Calculated properties

| crystal | symmetry | system | measured | functional | result |
|---|---|---|---|---|---|
| LiCuNbBr7 | C2, #5 | - | - | HSE | computed Eg (direct) 1.04 eV |
| KLiMnTe2 | I-4m2, #119 | - | - | r2SCAN+rVV10 | computed Eg (direct) 2.21 eV |
| CaThSi2Se6 | R3 | - | - | HSE | computed Eg (direct) 2.37 eV |
| LiBO2 | Pca2_1, #29 | - | LiBO2 (P21/c): optical gap = 7.56 eV (vacuum-UV transmission cutoff) | r²SCAN | computed Eg (direct) 9.11 eV |
| RbMn2AsS | Pnma, #62 | - | - | HSE | computed Eg (direct) 2.26 eV |
| Cs2PdI2Br4 | P4/mmm, #123 | without spin polarization | - | HSEsol | computed Eg (direct) 0.42 eV; calculated density 4.85 g/cm3 |
| Ca2Fe2IrO8 | C2, #5 | - | - | r²SCAN | computed Eg (direct) 0.59 eV |
| Ba2ZrSnO6 | P4/mmm, #123 | - | BaZr0.5Sn0.5O3 (alloy, Pm-3m): band gap = 4.2 eV (UV-vis diffuse reflectance at room temperature) | HSE | computed Eg (direct) 4.30 eV |
| LiAlSi2N4 | Pmn21 | - | - | GGA-PBE | computed Eg (direct) 3.99 eV |
| Cs5Na4Ce3F18 | P1 | - | - | r2SCAN+U | computed Eg (direct) 2.18 eV |
| Tl2In4O7 | P-3, #147 | - | - | r2SCAN+rVV10 | computed Eg (direct) 2.52 eV |
| orthorhombic CsPbCl3 | Pnma | - | - | HSE | computed Eg (direct) 3.13 eV |
| Rb2BiO3 | Cm, #8 | - | - | r²SCAN | computed Eg (direct) 1.40 eV |
| (SeCl3)(ClO4) | P-3, #147 | - | - | r2SCAN+D4 | computed Eg (direct) 2.24 eV |
| Li7VN4 | I-42m, #121 | - | - | HSE | computed Eg (direct) 4.16 eV |
| CsNaLa2O4 | Pm | - | - | HSE | computed Eg (direct) 4.29 eV |